| Crystal | Symmetry | System | Functional | Remark | Result | measured |
|---|---|---|---|---|---|---|
| AgPbCrF6 | #163 | - | r²SCAN | - | largest atomic spin magnetic moment 2.880 Bohr magnetons | - |
| Ag6InSn | P4/mmm | -4.5% biaxial strain in the (001) plane | MACE-MPA-0 (machine-learned potential) | - | average volume per atom 18.7 Å^3/atom | - |
| Au4InSn | #5 | biaxially strained by +0.8% in the (001) plane | PET-MAD-S 1.6 (machine-learned potential) | doubtful | E_strained − E_unstrained 1.402 meV/atom; mean biaxial stress (tension positive) 1.249 GPa | - |
| Sr3MgNb2O9 | P-3m1 | +0.5% uniaxial strain along [11-20] | SCAN | doubtful: it includes the strain energy of another functional's geometry | E_strained − E_unstrained 0.551 meV/atom | - |
| YScN2 | P4/mmm | +1.6% uniaxial strain along [110] | rSCAN | without LO-TO splitting | highest Γ-point phonon frequency 535 cm⁻¹ | - |
| SrTiNi2Bi2 | R3m | - | r2SCAN+rVV10 | doubtful: it includes the strain energy of another functional's geometry | formation enthalpy -0.41 eV atom⁻¹ | - |
| HfSi3C4 | #156 | under 3 GPa | SevenNet-l3i5 (machine-learned potential) | - | average volume per atom 11.7 Å^3/atom | - |
| HfTi3Si8 | Amm2 | -3% biaxial strain in the (100) plane | LDA | - | DOS within ~0.4 eV of EF 0.266 states/eV per atom | - |
| CuZn | #166 | +2.25% biaxial strain parallel to (0001), zero out-of-plane strain | r²SCAN | - | calculated band gap 0.00 eV | unstrained CuZn (Pm-3m): band gap 0 eV (metallic, no gap) |
| ScMn2 | P63/mmc | on the lattice of TaMn2 | GGA-PBEsol | - | nearest-neighbor distance averaged over all atoms 2.481 Å; average Sc-site bond length (16 nearest neighbors) 2.815 Å | - |
| NbWO5 | #107 | - | CHGNet 0.3.0 (machine-learned potential) | - | average volume per atom 18.9 Å^3/atom | - |
| TlReS4 | I41/amd | at 2 GPa | revTPSS | - | harmonic average of the effective mass of holes over crystal directions 0.554 mₑ | - |
| Ru2CoPd | #123 | - | PET-OMat-S (machine-learned potential) | - | average volume per atom 13.4 Å^3/atom | - |
| WMo3S6Se2 | #8 | under 4 GPa | PBE0@PBE | - | calculated direct band gap 2.572 eV | - |
| CuHfF6 | #2 | under +4.5% shear between [100] and [010] | GGA-PBEsol | - | DOS within ~0.2 eV of EF 0.818 states/eV per atom; E_strained − E_unstrained 3.149 meV/atom | - |
| rutile TiO2 | P42/mnm | - | GFN1-xTB (tight binding) | - | total-energy difference E − E_P6222 -118.0 meV/atom | - |
| BaMoP2O8 | P-3m1 | - | PET-OMat-S (machine-learned potential) | - | minimum optical phonon frequency ω_min at the Γ point (imaginary modes negative) -47.63 cm⁻¹ | - |
| ZrGe3O8 | #21 | biaxially strained by -1% in the (100) plane | GGA-PBE | doubtful | harmonic average of the effective mass of holes over crystal directions 2.893 mₑ | - |
| Th3Al2 | #127 | biaxially strained by +1.5% in the (001) plane | r²SCAN | - | calculated band gap 0.00 eV | unstrained Th3Al2 (tetragonal, P4/mbm): band gap 0 eV (a metal, no gap) |
| GaB5N3As3 | Cm | - | PET-OMAD-S (machine-learned potential) | - | minimum optical phonon frequency ω_min at the Γ point (imaginary modes negative) 145.7 cm⁻¹ | - |
| Li2TaNbO6 | #148 | biaxially strained by -2.4% in the (0001) plane | GGA-PBEsol | - | E_strained − E_unstrained 10.37 meV/atom; mean biaxial stress (tension positive) -6.289 GPa | - |
| Si (silicon) | - | - | LDA | - | average volume per atom 19.8 Å^3/atom | volume 20.02 Å³/atom (298 K, diffraction) |
| TaP (tantalum phosphide) | #187 | +2.4% biaxial strain parallel to (0001), zero out-of-plane strain | PET-OMat-S (machine-learned potential) | - | E_strained − E_unstrained 22.69 meV/atom; mean biaxial stress (tension positive) 9.170 GPa | - |
| Sc3In2N5 | I4/mmm | - | GGA-PBE | - | formation enthalpy -1.01 eV atom⁻¹ | - |
| ZrGeSi2O8 | C2/m | at 6 GPa | GGA-PBEsol | - | calculated band gap 3.04 eV | - |
| ZnCdSSe | #6 | -2% [010] uniaxial strain | revPBE+D3(BJ) | - | calculated band gap 0.94 eV | Cd0.5Zn0.5S0.5Se0.5 (wurtzite, P63mc): band gap 2.43 eV (film, 300 K, optical transmission) |
| betaII-lithium orthovanadate | - | - | BLYP | - | calculated band gap 3.84 eV | optical gap 3.87 eV (single crystal, UV-visible transmission edge) |
| PtNiSi | #6 | - | MACE-MPA-0 (machine-learned potential) | without LO-TO splitting | highest Γ-point phonon frequency 411 cm⁻¹ | - |
| B2 CoFe | #221 | - | LDA | without LO-TO splitting | highest Γ-point phonon frequency 264 cm⁻¹ | - |
| MgZnTe2 | #156 | - | r²SCAN | without LO-TO splitting | highest Γ-point phonon frequency 262 cm⁻¹ | - |
| MnZnTe2 | #115 | - | GGA-PBEsol | - | lattice parameter a 4.281 Å; lattice parameter c 6.190 Å; volumetric mass density 5.497 g cm⁻³; nearest-neighbor distance averaged over all atoms 2.636 Å | - |
| HfMoO5 | #12 | - | HSE06@PBE | - | calculated direct band gap 3.658 eV | - |